Computed values

crystal	space group	case	theory	remark	result	experiment
SnSSe	-	sheet	DFT-HSE06	doubtful	ionization energy 6.83 eV	-
WMo2ReS8 (tungsten molybdenum rhenium sulfide)	P-6m2	-	PBE+D3(BJ)	-	volume 17.2 Å³/atom	-
WAl5 intermetallic	P6322	-	DFT-r2SCAN	-	energy of formation -0.19 eV/atom	-
Sc4In3YN8 (scandium indium yttrium nitride)	Pm	-1.6% isotropic strain within the (001) plane	DFT-r2SCAN	-	hole mass (harmonic mean over directions) 0.618 m_e; energy relative to the unstrained cell 9.410 meV/atom; mean in-plane stress, positive in tension -7.506 GPa	-
CoVS4 (cobalt vanadium sulfide)	Cmmm	-	revPBE	-	density of states within about 0.2 eV of the Fermi level 0.625 states/eV per atom	-
WSnHfSe6 (tungsten tin hafnium selenide)	P3m1	-	rev-vdW-DF2	-	volume 23.8 Å³/atom	-
MgGeN2	R3m	(0001)-plane biaxial strain: +2%, cell clamped out of plane	LAK	-	computed band gap 0.56 eV	MgGeN2 (Pna21): band gap 4.28 eV (film, optical transmittance)
Th2FeS5 (thorium iron sulfide)	C2/c	ferromagnetically ordered	DFT-PBEsol	-	lattice constant a 14.84 Å; lattice constant b 6.144 Å; lattice constant c 7.193 Å; density 6.941 g/cm³; mean distance to the nearest neighbour 2.566 Å; β of the conventional cell 96.82 °	-
AlB2P3	Cmcm	at 8 GPa	rev-vdW-DF2	-	density 3.013 g/cm³; mean distance to the nearest neighbour 1.978 Å; shortest distance from Al to its first shell of neighbours 2.430 Å; longest distance from Al to its first shell of neighbours 2.484 Å; change in volume -26.08 %	-
Cu2InGaO4 (copper indium gallium oxide)	P-3m1	-	SCAN	doubtful	hole mass (harmonic mean over directions) 2.997 m_e	-
Si5GeN8	Pm	-	PET-OMat-S (machine-learned potential)	-	energy of formation -0.97 eV/atom	-
Al4AsP3	P-43m	-0.75% isotropic strain within the (111) plane	GLLB-SC	-	computed smallest direct gap 2.252 eV	-
Mg3Cu5 intermetallic	C222	-1% [001] uniaxial strain	DFT-PBEsol	-	computed band gap 0.00 eV	-
Hf3NbO8 (hafnium niobium oxide)	P-4m2	-	DFT-PBE	-	volume 11.2 Å³/atom	-
Ge2SSe	Pmn21	(010)-plane biaxial strain: -1.5%, cell clamped out of plane	rev-vdW-DF2	-	mean distance to the nearest neighbour 2.508 Å; shortest distance from S to its first shell of neighbours 2.447 Å; longest distance from S to its first shell of neighbours 2.477 Å	-
Ge2Si3	C2/m	+2% biaxial strain in the (001) plane	HSE06@PBE	-	computed band gap 0.77 eV	-